Calculations on WNb₆ (No. 12) with PET-MAD-S 1.6 (machine-learned potential) yield a volume of 17.8 Å³/atom.
With TPSS, we obtain for Ta2NbVO10 (P-4m2) a volume of 14.0 Å³/atom.
Calculations on Li₂AlPt₃Pd₆ (No. 12) with HSE06 hybrid DFT yield a volume of 14.4 Å³/atom.
With DFT (PBEsol), we obtain for CuGaTe₂ (No. 156) a volume of 26.9 Å³/atom.
Calculations on LaYCd₆ (No. 123) with r2SCAN meta-GGA yield a volume of 23.8 Å³/atom.
With DFT (PBEsol), we obtain for BaIn6AlGa (P4mm) a volume of 25.7 Å³/atom.
Calculations on PbO₂ (No. 12) with r2SCAN meta-GGA yield a volume of 14.7 Å³/atom. In experiments on PbO2 (P42/mnm), the volume is 13.87 Å³/atom (diffraction).
With N12, we obtain for MgAu2AgAl2 (P-3m1) a volume of 16.7 Å³/atom.
Calculations on HfTiTe₄ (No. 10) with optB88-vdW yield a volume of 30.1 Å³/atom.
With DFT (PBEsol), we obtain for CaY₂Au₂CuIn₃ (No. 38) a volume of 21.6 Å³/atom.
Calculations on YbNi₂As₂ (No. 69) with MACE-MPA-0 (machine-learned potential) yield a volume of 16.2 Å³/atom.
With r2SCAN meta-GGA, we obtain for Al₆PAs₂Sb₃ (No. 8) a volume of 25.6 Å³/atom.
With r2SCAN meta-GGA, we obtain for Ba2TaN3 (C2/c) a volume of 20.3 Å³/atom.
With MACE-MPA-0 (machine-learned potential), we obtain for Fe₄Pt (No. 87) a volume of 12.8 Å³/atom.
Calculations on MgIrAgIn (F-43m) with DFT (PBEsol) yield a volume of 16.8 Å³/atom.
With HSE06 hybrid DFT, we obtain for Al₂Ga₂Se₄TeS (No. 1) a volume of 28.3 Å³/atom.
With PET-OMat-S+D3(BJ) (machine-learned potential), we obtain for zinc-blende ZnTe a volume of 28.2 Å³/atom. Measurements on ZnTe (F-43m) find a volume of 28.22 Å³/atom (diffraction).
Calculations on Zn₃NiO₄ (No. 65) with OFR2 (remark: not the ground state) yield a volume of 9.6 Å³/atom.
Calculations on BaIrSbO₆ (No. 149) with HISS yield a volume of 15.3 Å³/atom.
Calculations on Sc₃Ru₂Pt (No. 123) with MACE-MPA-0 (machine-learned potential) yield a volume of 16.9 Å³/atom.
With r2SCAN meta-GGA, we obtain for La₅InSe₄ (No. 87) a volume of 30.0 Å³/atom.
With r2SCAN meta-GGA, we obtain for Y2Ni2Te (P-6m2) a volume of 22.2 Å³/atom.
With DFT (PBEsol), we obtain for Ti₂Mo₃Si₄ (No. 14) a volume of 14.5 Å³/atom.
With HSE06 hybrid DFT, we obtain for Zr₃SnO₈ (No. 215) a volume of 11.1 Å³/atom.